Within DFT-r2SCAN, trigonal Ta2NbC3 in P-3m1 is found to have a single-crystal elastic constant C33 of 577.8 GPa, a single-crystal elastic constant C44 of 258.5 GPa, a direction-averaged ω_p of 7.614 eV, a ħω_p,ab of 7.676 eV, an intraband plasma energy for polarisation parallel to the c axis of 7.491 eV and a direction-averaged ρλ of 7.564 10⁻¹⁶ Ω m². As measured, LiI (Fm-3m) has a Poisson's ratio of 0.264 (single crystal, 300 K), a longitudinal speed of sound of 2.85 km/s (298 K), a transverse speed of sound of 1.609 km/s (NaCl structure, polycrystal, derived from elastic constants and density, VRH average) and a Debye temperature of 179.8 K (rock salt, single crystal, 295 K, from elastic constants, from Hill average velocities, ultrasonic pulse). NaCl-type LiI was studied in DFT-PBEsol, where its polycrystalline Poisson's ratio ν (Hill average) equals 0.228, its polycrystalline P-wave velocity equals 3.151 km s⁻¹, its polycrystalline shear wave velocity equals 1.871 km s⁻¹ and its Debye temperature from elastic constants equals 209.1 K. tetragonal VTi2CN2 in I4/mmm was studied in PET-OMat-S (machine-learned potential) (remark: without LO-TO splitting), where its maximum zone-center phonon frequency (no LO-TO splitting) equals 660 cm-1. Within r²SCAN+D3(BJ)-ATM, hexagonal Ga2Sr in P6/mmm is found to have a N(E) within ~0.2 eV of E_F of 0.392 states/eV per atom and a Fermi-surface average of v_F of 5.746 10⁵ m/s. rhombohedral YKSe2 in R-3m was studied in GLLB-SC, where its calculated band gap equals 3.70 eV. cubic PtTi3 in Pm-3n was studied in DFT-PBEsol, where its bulk modulus K equals 172 GPa. Within GFN1-xTB (tight binding), CuAu-ordered Ga0.5Al0.5As in P-4m2 is found to have a Debye temperature from elastic constants of 299.8 K. Experiment gives AlNi (CsCl structure, Pm-3m) at ambient pressure a band gap of 0 eV (metallic, no gap). B2 AlNi (at p = 5 GPa) was studied in DFT-PBE, where its calculated band gap equals 0.00 eV. Within DFT-r2SCAN, tetragonal Cu2CoTi in P4mm is found to have a c-axis resistivity–mean free path product of 52.07 10⁻¹⁶ Ω m². Experiment gives GaP (F-43m) a hole mass of 0.6 m_e (weighted average). Within DFT (LDA), zinc-blende GaP in F-43m is found to have a hole effective mass (harmonic mean over directions) of 0.197 mₑ. MgZnO2 in P4/mmm (+2.4% biaxial strain in the (110) plane, other dimensions held) was studied in DFT-PBEsol, where its strain energy per atom equals 12.16 meV/atom and its average in-plane stress (tensile positive) equals 8.215 GPa. MgCN2 in R-3m was studied in DFT-r2SCAN, where its calculated band gap equals 4.25 eV. Experiment gives Al3Ta (I4/mmm) a band gap of 0 eV (metallic, no gap). Within vdW-DF2, D022 Al3Ta in I4/mmm is found to have a calculated band gap of 0.00 eV. Experiment gives ZnS (F-43m) a band gap of 3.68 eV (cubic, 298 K). cubic ZnS was studied in DFT-HSE06, where its calculated band gap equals 3.47 eV. rock-salt TiC in Fm-3m (+0.8% biaxial strain in the (001) plane) was studied in DFT-r2SCAN, where its N(E) within ~0.2 eV of E_F equals 0.130 states/eV per atom, its direction-averaged ω_p equals 3.765 eV, its ħω_p,ab equals 3.765 eV, its intraband plasma energy for polarisation parallel to the c axis equals 3.765 eV, its direction-averaged ρλ equals 23.85 10⁻¹⁶ Ω m² and its basal-plane resistivity scaling figure of merit (ρ_0λ) equals 23.90 10⁻¹⁶ Ω m². In the lab, CdBr2 (R-3m) shows a band gap of 4.47 eV. CdCl2-type CdBr2 in R-3m was studied in HSE06@PBE, where its calculated band gap equals 3.80 eV. cubic ordered Ta0.5Nb0.5Mo in Fm-3m was studied in DFT-r2SCAN, where its mean atomic volume equals 16.6 A^3/atom. Within PET-OMAD-S (machine-learned potential), B2 AuLu in Pm-3m is found to have a polycrystalline P-wave velocity of 3.125 km s⁻¹, a polycrystalline shear wave velocity of 1.536 km s⁻¹ and a Debye temperature from elastic constants of 185.5 K. Within WC, tetragonal Zn3Ni in P4/mmm is found to have a N(E) within ~0.2 eV of E_F of 0.363 states/eV per atom and a Fermi-surface average of v_F of 6.627 10⁵ m/s. Within DFT-PBEsol, hexagonal InCuAu2 in P-6m2 is found to have a mean atomic volume of 17.0 A^3/atom. Measurements on CdTe (F-43m) find a = 6.482 Å (zinc blende) and a density of 5.849 g/cm³. Within DFT-PBEsol, sphalerite-type CdTe is found to have a cell length a of 6.502 Å, a theoretical density of 5.800 g/cm3 and a mean NN distance of 2.815 Å. tetragonal W2Ti in I4/mmm was studied in DFT-PBEsol, where its bulk modulus K equals 229 GPa. cubic Na3OCl in Pm-3m (+1.5% biaxial strain parallel to (001), zero out-of-plane strain) was studied in GW (G₀W₀@PBE), where its calculated minimum direct band gap equals 4.007 eV. Experiment gives MoB2 (phase not stated) at ambient pressure a Debye temperature of 534 K (calorimetric, low-temperature heat capacity). Within DFT-PBEsol, AlB2-type MoB2 (at p = 5 GPa) is found to have a Debye temperature from elastic constants of 781.8 K. Within DFT-PBEsol, tetragonal GaYN2 in P-4m2 (ε_biax = -1% in the (001) plane) is found to have a mean atomic volume of 14.4 A^3/atom. trigonal TiHfCN in P3m1 (in the unit cell of HfMoCN) was studied in DFT-PBEsol, where its basal-plane resistivity scaling figure of merit (ρ_0λ) equals 11.51 10⁻¹⁶ Ω m² and its c-axis resistivity–mean free path product equals 8.054 10⁻¹⁶ Ω m². trigonal GaBNP in P3m1 (ε_biax = -1.5% in the (0001) plane) was studied in DFT-PBEsol, where its hole effective mass (harmonic mean over directions) equals 0.396 mₑ, its G_VRH equals 123.2 GPa, its Young's modulus E in the Hill approximation equals 302.4 GPa, its single-crystal elastic constant C11 equals 384.6 GPa and its single-crystal elastic constant C12 equals 99.83 GPa. rhombohedral BAlN2 in R3m was studied in DFT-PBEsol, where its average electron effective mass equals 0.42 mₑ. Experimentally, HgS (F-43m) has a highest zone-centre phonon of 177 cm⁻¹ (film, optical spectra). Within DFT (LDA), β-HgS (remark: without LO-TO splitting) is found to have a maximum zone-center phonon frequency (no LO-TO splitting) of 179 cm-1. Within PET-OMat-S (machine-learned potential), Al3PN2 in I-4m2 (remark: without LO-TO splitting) is found to have a maximum zone-center phonon frequency (no LO-TO splitting) of 618 cm-1. δ′-Ti2N in I41/amd was studied in r²SCAN+D3(BJ)-ATM, where its c-axis resistivity–mean free path product equals 25.20 10⁻¹⁶ Ω m². rhombohedral CsBrF6 in R-3 was studied in PW91 (remark: doubtful), where its average electron effective mass equals 4.12 mₑ.